First-principles data

[PET-OMat-S (machine-learned potential)] trigonal Al6Cu2NiPt (space group P3m1, #156), +1% (0001) biaxial strain: mean atomic volume = 15 A^3/atom
[PBEsol] cubic RuTiSrBaO6 (space group F-43m, #216), uniaxial strain ∥ [111]: +4.5%, transverse dimensions constant: net magnetization = 0.2 μB per atom
[vdW-DF-cx] orthorhombic Pb2NiSr (space group Cmcm, #63): mean atomic volume = 26 A^3/atom
[TASK] Na3AuTe2 (space group I4132): calculated smallest direct gap = 3.530 eV
[PBEsol] monoclinic In2K2S3Te (space group C2, #5): mean atomic volume = 31 A^3/atom
[PBEsol] monoclinic GaZnLa (space group C2/m, #12): transverse wave speed cT in a polycrystalline solid = 2.478 km s⁻¹, Debye temperature (elastic) = 292.9 K
[rVV10] triclinic C2H6N10S2 (space group P-1, #2), +0.5% (001) biaxial strain: calculated band gap Eg = 2.2 eV
[PBEsol] orthorhombic HgSrGeSe4 (space group Ama2, #40), under 2 GPa: mean atomic volume = 26 A^3/atom [observed: HgSrGeSe4 (Ama2) at ambient pressure: volume = 27.61 Å³/atom (293 K, diffraction)]
[LDA] NpCo2 (space group Fd-3m), +1.5% biaxial strain in the (001) plane: DOS near EF (about ±0.2 eV) = 1.965 states/eV per atom, spin polarisation near the Fermi level = 47.59 %, largest on-site spin moment = 1.865 μ_B [observed: unstrained NpCo2 (Laves phase, Fd-3m): ordered moment = 0.5 μB (polycrystal, for Np, 5 K, field-induced ferromagnetic state above 25 kOe, neutron diffraction)]
[MS0] triclinic Sn4H6Cl10Ge4 (space group P-1, #2): me* = 1.26 m_e
[rev-vdW-DF2] Bi2In2Sb2Se9 (space group C2/m): mean atomic volume = 27 A^3/atom
[PBEsol] rhombohedral Cu5Ge (space group R32, #155), under uniaxial strain of -0.75% in the [11-20] direction: DOS near EF (about ±0.2 eV) = 0.277 states/eV per atom, strain energy per atom = 0.246 meV/atom, stress along the uniaxial loading direction (positive for tension) = -0.921 GPa
[r²SCAN] Ce2PdIn8 (space group P4/mmm), -3% uniaxial strain along [100]: DOS near EF (about ±0.4 eV) = 0.837 states/eV per atom, spin polarisation near the Fermi level = 48.99 %, largest on-site spin moment = 0.867 μ_B
[HSE06] KScSiSe2S2 (space group P21): mean atomic volume = 25 A^3/atom
[HSE06] trigonal GeSb4Se7 (space group P-3m1, #164): calculated smallest direct gap = 0.371 eV
[MACE-MPA-0 (machine-learned potential)] orthorhombic Sc5Sb (space group Cmmm, #65): wavenumber of the lowest-lying optical phonon at the Brillouin zone centre (negative if imaginary) = 105.1 cm⁻¹